Simulation summary

| formula | space group | system | experiment | functional | remark | result |
|---|---|---|---|---|---|---|
| Pt2Pd3Cu | P4/mmm | - | - | EAM (force field) | - | volume 14.3 Å³ per atom |
| AsP3 | P-1 | - | - | rVV10 | - | bulk modulus 33 GPa |
| orthorhombic Al3CuPt4(100) slab | Fmmm, no. 69 | 9.9 Å film | - | DFT (r2SCAN) | doubtful | density of states within about 0.2 eV of the Fermi level 0.365 states/eV per atom |
| tetragonal CuScRa2O4 | P4/mmm, no. 123 | substitutional Ti on the Sc site (TiSc), 1 in 4 | - | DFT (r2SCAN) | - | theoretical widest gap near the Fermi level 2.543 eV; theoretical gap between filled and empty levels 0.000 eV |
| orthorhombic PtFe | Pmma, no. 51 | neutral Pt vacancy (VPt), 32-atom cell | - | r2SCAN+rVV10 | - | density of states within about 0.4 eV of the Fermi level 0.728 states/eV per atom; net spin moment of the cell 0.018 μB; largest spin moment on one atom 3.296 μB |
| orthorhombic AlOCl | Pca2_1, no. 29 | - | - | HSE12s | - | mean electron mass 0.50 electron masses |
| orthorhombic W4VSi10(001) slab | Fmmm, no. 69 | 11.3 Å film | - | DFT (r2SCAN) | - | density of states within about 0.2 eV of the Fermi level 0.463 states/eV per atom |
| MgZn5O6 | C2/m | (100) surface, 19.1 Å film | - | DFT (PBEsol) | - | electron affinity 4.09 eV |
| cubic RhNbSb(110) slab | F-43m, no. 216 | 6.5 Å film | - | PBEsol+DMFT | - | theoretical band gap 0.00 eV |
| Mg2Rh3In | Cmmm | - | - | r2SCAN+D3(BJ) | - | energy of formation -0.57 eV per atom |
| trigonal Ga3Sr3Si2SbO14 | P321, no. 150 | substitutional Cd on the Ga site (CdGa), 1 in 6 | - | DFT (PBEsol) | - | net spin moment of the cell 1 μB; largest spin moment on one atom 0.193 μB |
| rhombohedral Sb2S2Te | R3m, no. 160 | - | - | PBEsol+D3(BJ)-ATM | without LO-TO splitting | top optical phonon 249 cm⁻¹ |
| monoclinic Ni3Pt4W2 | C2/m, no. 12 | - | - | PBEsol+DMFT | - | largest lasting moment of a d shell in the paramagnet 0.092 μB; largest instantaneous moment of a d shell 1.039 μB; mass enhancement of the quasiparticles 1.189 |
| monoclinic CoLa4Cl5(010) slab | C2/m, no. 12 | 8.7 Å film | - | DFT (PBEsol) | - | electron affinity 2.29 eV |
| rhombohedral RuScSr2O6 | R-3, no. 148 | - | RuScSr2O6 (P21/c): ordered moment = 1.97 μB (for Ru, 3 K, neutron powder diffraction) | HSEsol | not the ground state | theoretical widest gap near the Fermi level 1.840 eV; theoretical gap between filled and empty levels 1.840 eV; largest spin moment on one atom 1.845 μB |
| double perovskite TiNiLa2O6(010) slab | - | 11.1 Å film | - | r2SCAN+rVV10 | - | ionization potential 5.44 eV |
| orthorhombic AlTi2HfN | Cmcm, no. 63 | - | - | DFT (PBEsol) | without LO-TO splitting | top optical phonon 592 cm⁻¹ |
| monoclinic Na5SbO5 | C2/m, no. 12 | - | - | DFT (r2SCAN) | - | energy of formation -1.76 eV per atom |
| rhombohedral Ga3InSe3S | R3m, no. 160 | - | - | r2SCAN+D3(BJ) | - | lattice constant a 7.548 Å; lattice constant c 48.56 Å |
| MnGaGe | I4/mmm | (001) surface, 5.7 Å film | - | rVV10+SOC | - | work function 4.84 eV |
| ZrSHBr | R3m | - | - | r2SCAN+D3(BJ) | - | mean electron mass 0.92 electron masses |
| Ti5Se4 | I4/m | Ce substituting for Ti (12-fold site), 1 in 15 | - | DFT (PBEsol) | - | substitution energy 1.46 eV |
| monoclinic Ga4Zn2Y3 | C2/m, no. 12 | substitutional Cd on the Ga site (CdGa) (next to 2 Ga and 1 Zn), 1 in 12 | - | hybrid DFT (HSE06) | - | density of states within about 0.4 eV of the Fermi level 0.382 states/eV per atom |
| tetragonal Mg3BN3(110) slab | P4/mmm, no. 123 | 6.5 Å film | - | hybrid DFT (HSE06) | - | theoretical smallest direct gap 2.177 eV |